With r2SCAN+rVV10 shifted to the HSE06 gap, we obtain for CsLuCdTe3 (Cmcm) a long-wavelength refractive index of 2.53, a high-frequency dielectric constant of 6.43, a n at 589 nm of 2.78, a birefringence Δn at long wavelengths of 0.179, a birefringence at 589 nm of 0.260 and a direct-transition absorption onset at α = 1 × 10⁴ cm⁻¹ of 2.49 eV.

With r2SCAN shifted to the HSE06 gap, we obtain for Na2ZnH4 (Pnma, orthorhombic) a long-wavelength refractive index of 1.77, a high-frequency dielectric constant of 3.12, a n at 589 nm of 1.82, a birefringence Δn at long wavelengths of 0.015, a birefringence at 589 nm of 0.017 and an Abbe number V_d of 22.

With r2SCAN+U shifted to the HSE06 gap, we obtain for MnV2O6 (C2/m, monoclinic) a long-wavelength refractive index of 2.23, a high-frequency dielectric constant of 4.98, a n at 589 nm of 2.40, a birefringence Δn at long wavelengths of 0.230, a birefringence at 589 nm of 0.323 and a direct-transition absorption onset at α = 1 × 10⁴ cm⁻¹ of 2.60 eV.

With r2SCAN shifted to the HSE06 gap, we obtain for Ca6Ge2O (Fm-3m, cubic) a long-wavelength refractive index of 3.73, a high-frequency dielectric constant of 13.9, a n at 589 nm of 3.54, a direct-transition absorption onset at α = 1 × 10⁴ cm⁻¹ of 0.83 eV, a theoretical blueshift of the absorption onset from the bandgap of 0.05 eV and a direct-transition absorption onset at α = 10 × 10⁴ cm⁻¹ of 1.28 eV.

Calculations on Cs5RbBi2 (P-6m2) with r2SCAN+rVV10 shifted to the HSE06 gap yield a long-wavelength refractive index of 2.77, a high-frequency dielectric constant of 7.68, a n at 589 nm of 2.75, a birefringence Δn at long wavelengths of 0.127, a birefringence at 589 nm of 0.201 and a direct-transition absorption onset at α = 1 × 10⁴ cm⁻¹ of 0.66 eV.

With r2SCAN shifted to the HSE06 gap, we obtain for Cs4SrPu3O12 (Im-3m) a long-wavelength refractive index of 2.31, a high-frequency dielectric constant of 5.32, a n at 589 nm of 3.40, a direct-transition absorption onset at α = 1 × 10⁴ cm⁻¹ of 2.06 eV, a theoretical blueshift of the absorption onset from the bandgap of 0.21 eV and a direct-transition absorption onset at α = 10 × 10⁴ cm⁻¹ of 2.09 eV.

With r2SCAN shifted to the HSE06 gap, we obtain for Ag6SeSCl2 (P1, triclinic) a long-wavelength refractive index of 2.50, a high-frequency dielectric constant of 6.27, a n at 589 nm of 2.81, a birefringence Δn at long wavelengths of 0.144, a birefringence at 589 nm of 0.216 and a direct-transition absorption onset at α = 1 × 10⁴ cm⁻¹ of 2.17 eV.

Calculations on SrBi6O4(PO4)4 (P-1, triclinic) with r2SCAN shifted to the HSE06 gap yield a long-wavelength refractive index of 2.01, a high-frequency dielectric constant of 4.04, a n at 589 nm of 2.06, a birefringence Δn at long wavelengths of 0.046, a birefringence at 589 nm of 0.051 and an Abbe number V_d of 32.

Calculations on K2Ru(SO4)2·6H2O (P21/c, monoclinic) with r2SCAN shifted to the HSE06 gap yield a long-wavelength refractive index of 1.54, a high-frequency dielectric constant of 2.38, a n at 589 nm of 1.55, a birefringence Δn at long wavelengths of 0.013, a birefringence at 589 nm of 0.013 and an Abbe number V_d of 78.

Calculations on C4H5O3F3 (C2, monoclinic) with r2SCAN+rVV10 shifted to the HSE06 gap yield a long-wavelength refractive index of 1.49, a high-frequency dielectric constant of 2.22, a n at 589 nm of 1.50, a birefringence Δn at long wavelengths of 0.126, a birefringence at 589 nm of 0.131 and an Abbe number V_d of 80.

With r2SCAN shifted to the HSE06 gap, we obtain for K2ReF6 (P-3m1) a long-wavelength refractive index of 1.52, a high-frequency dielectric constant of 2.33, a n at 589 nm of 1.54, a birefringence Δn at long wavelengths of 0.026, a birefringence at 589 nm of 0.028 and an Abbe number V_d of 70.

Calculations on Li3NiFe3O8 (R-3m, rhombohedral) with r2SCAN+U shifted to the HSE06 gap yield a long-wavelength refractive index of 2.23, a high-frequency dielectric constant of 4.96, a n at 589 nm of 2.37, a birefringence Δn at long wavelengths of 0.244, a birefringence at 589 nm of 0.300 and a direct-transition absorption onset at α = 1 × 10⁴ cm⁻¹ of 2.88 eV.

With r2SCAN+rVV10 shifted to the HSE06 gap, we obtain for C9H6O3W (P21/m, monoclinic) a long-wavelength refractive index of 2.04, a high-frequency dielectric constant of 4.17, a n at 589 nm of 2.16, a birefringence Δn at long wavelengths of 0.141, a birefringence at 589 nm of 0.225 and an Abbe number V_d of 11.

With r2SCAN+rVV10 shifted to the HSE06 gap, we obtain for RbTlCl3 (R-3, rhombohedral) a long-wavelength refractive index of 1.91, a high-frequency dielectric constant of 3.63, a n at 589 nm of 2.09, a birefringence Δn at long wavelengths of 0.064, a birefringence at 589 nm of 0.132 and a direct-transition absorption onset at α = 1 × 10⁴ cm⁻¹ of 2.66 eV.

Calculations on MnPaReO6 (P-31c, trigonal) with r2SCAN+U shifted to the HSE06 gap yield a long-wavelength refractive index of 2.55, a high-frequency dielectric constant of 6.51, a n at 589 nm of 1.64, a birefringence Δn at long wavelengths of 0.405, a birefringence at 589 nm of 0.496 and a direct-transition absorption onset at α = 1 × 10⁴ cm⁻¹ of 1.57 eV.

When Si (Fd-3m) is measured, the electronic permittivity is 11.7 (from n squared). When Si (diamond, Fd-3m) is measured, the refractive index is 3.476 (at 1543 nm, reflectance from nonlinear interferometer visibility). With r2SCAN shifted to the HSE06 gap, we obtain for Si (Cmcm, orthorhombic) a long-wavelength refractive index of 3.09, a high-frequency dielectric constant of 9.55, a n at 589 nm of 3.53, a birefringence Δn at long wavelengths of 0.023, a birefringence at 589 nm of 0.051 and a direct-transition absorption onset at α = 1 × 10⁴ cm⁻¹ of 2.22 eV.

With r2SCAN+rVV10 shifted to the HSE06 gap, we obtain for LaPrGeCl2 (P3m1) a long-wavelength refractive index of 3.36, a high-frequency dielectric constant of 11.3, a n at 589 nm of 2.50, a birefringence Δn at long wavelengths of 0.782, a birefringence at 589 nm of 1.474 and a direct-transition absorption onset at α = 1 × 10⁴ cm⁻¹ of 0.87 eV.

Calculations on Li2EuSiS4 (I-42m) with r2SCAN shifted to the HSE06 gap yield a long-wavelength refractive index of 2.10, a high-frequency dielectric constant of 4.39, a n at 589 nm of 2.17, a birefringence Δn at long wavelengths of 0.007, a birefringence at 589 nm of 0.009 and a direct-transition absorption onset at α = 1 × 10⁴ cm⁻¹ of 2.87 eV.

As measured, ZnO (2H, P63mc) has an electronic permittivity of 3.72. As measured, ZnO (hexagonal, P63mc) has a size of the birefringence of 0.016 (at 589 nm). As measured, ZnO (wurtzite, P63mc) has a refractive index of 2.008 (one of two listed values). With r2SCAN shifted to the HSE06 gap, we obtain for ZnO (P63mc) a long-wavelength refractive index of 1.95, a high-frequency dielectric constant of 3.81, a n at 589 nm of 2.07, a birefringence Δn at long wavelengths of 0.005, a birefringence at 589 nm of 0.001 and a direct-transition absorption onset at α = 1 × 10⁴ cm⁻¹ of 2.47 eV.

With r2SCAN shifted to the HSE06 gap, we obtain for K2NiRh2Se6 (C2/m, monoclinic) a long-wavelength refractive index of 3.45, a high-frequency dielectric constant of 11.9, a n at 589 nm of 2.14, a birefringence Δn at long wavelengths of 1.022, a birefringence at 589 nm of 0.292 and a direct-transition absorption onset at α = 1 × 10⁴ cm⁻¹ of 1.31 eV.

Calculations on C2H7NO3S (P21/c, monoclinic) with r2SCAN+rVV10 shifted to the HSE06 gap yield a long-wavelength refractive index of 1.61, a high-frequency dielectric constant of 2.58, a n at 589 nm of 1.62, a birefringence Δn at long wavelengths of 0.027, a birefringence at 589 nm of 0.028 and an Abbe number V_d of 77.

With r2SCAN shifted to the HSE06 gap, we obtain for Ca3P6O6N8 (P-3, trigonal) a long-wavelength refractive index of 1.87, a high-frequency dielectric constant of 3.49, a n at 589 nm of 1.89, a birefringence Δn at long wavelengths of 0.004, a birefringence at 589 nm of 0.006 and an Abbe number V_d of 53.

With r2SCAN shifted to the HSE06 gap, we obtain for Na2Mn2SnS6 (C2/m, monoclinic) a long-wavelength refractive index of 2.57, a high-frequency dielectric constant of 6.61, a n at 589 nm of 2.70, a birefringence Δn at long wavelengths of 0.569, a birefringence at 589 nm of 0.998 and a direct-transition absorption onset at α = 1 × 10⁴ cm⁻¹ of 1.87 eV.

With r2SCAN+U shifted to the HSE06 gap, we obtain for MgSc2VO6 (P1, triclinic) a long-wavelength refractive index of 2.05, a high-frequency dielectric constant of 4.22, a n at 589 nm of 2.11, a birefringence Δn at long wavelengths of 0.119, a birefringence at 589 nm of 0.131 and an Abbe number V_d of 23.